First-principles data

r2SCAN predicts that Mg16CdAl12 [I-43m] has a V/N of 19.8 Å³/atom. r2SCAN gives BaCrN2 [P4/nmm] a ρ_calc of 6.01 g/cc, a cohesive energy (E_coh) of 4.56 eV atom⁻¹ and a total DOS at the Fermi energy of 0.406 per eV per atom. r2SCAN+rVV10 gives Nb3Ni2 [I4/mmm] a formation energy per atom of -0.08 eV atom⁻¹. r2SCAN predicts that the (110) surface of TiW2O8 [C2/c] has a VBM depth below vacuum of 9.44 eV. HSE06 gives AgHg2F3 [C2/m] a calculated smallest direct band-gap energy Eg,dir of 2.99 eV. PBEsol gives Sc2VAl3 [R-3m] (remark: the magnetic order is undecided) a magnetic moment per atom of 0.17 μB per atom. r2SCAN predicts that the (10-11) facet of Sr3Pd7B2 [R-3m] has an E_surf of 1.15 J m-2. r2SCAN predicts that Eu3GeO [Imma] has a magnetic moment per atom of 4.20 μB per atom. r2SCAN gives the (010) facet of Sc5As4Te [Immm] a WF of 3.79 eV. r2SCAN+rVV10 predicts that the (130) facet of AlSiCN [Pmn21] has an E_surf of 2.77 J m-2. G0W0 with the Bethe-Salpeter equation (from r2SCAN) gives cation-ordered wurtzite Zn3WN4 a lowest direct exciton energy (G0W0+BSE) of 3.78 eV and a calculated electron–hole binding energy counted in the optical gap E_opt of 0.29 eV. r2SCAN+rVV10 gives calcite-type MgCO3 a STH level depth of 2.11 eV and a STH binding energy of 0.838 eV. r2SCAN+rVV10 predicts that the (0001) facet of MnGe2S4 [R-3m] has a WF of 5.39 eV. r2SCAN predicts that Y3BBr3 [I4132] has a formation energy per atom of -1.50 eV atom⁻¹. As measured, Ti (P63/mmc) has a band gap of 0 eV (a metal, no gap). r2SCAN gives omega-phase Ti a calculated energy band gap of 0.00 eV. r2SCAN gives K2Te2 [P63/mmc] a formation energy per atom of -1.02 eV atom⁻¹.